Calculated properties

Task: estimate the r²SCAN result for spinel Cu$_2$GeO$_4$.
Answer: volume 10.8 Å³ per atom

Task: estimate the r2SCAN+rVV10 result for ScPdTe$_3$ (Cm).
Answer: volume 26.5 Å³ per atom

Task: estimate the r2SCAN+rVV10 result for molybdenum triselenide (P1).
Answer: volume 22.6 Å³ per atom

Q: What does r²SCAN give for Li$_2$B$_3$H$_{11}$ (P1)?
A: The volume is 8.2 Å³ per atom.

Q: What does r2SCAN+U+rVV10 give for TiPtSF$_6$ (P$\bar{1}$)?
A: The volume is 14.3 Å³ per atom.

Q: What does r²SCAN give for YInW2N6 (R3)?
A: The volume is 12.2 Å³ per atom.

Task: estimate the r²SCAN result for In$_2$YN$_3$ (Pnnm).
Answer: volume 15.2 Å³ per atom

Experimentally, ZrSnF6 (P2/c) has a volume of 13.83 Å³/atom (295 K, diffraction).
Task: estimate the r2SCAN+rVV10 result for ZrSnF6 (C2/m) (no spin).
Answer: volume 13.3 Å³ per atom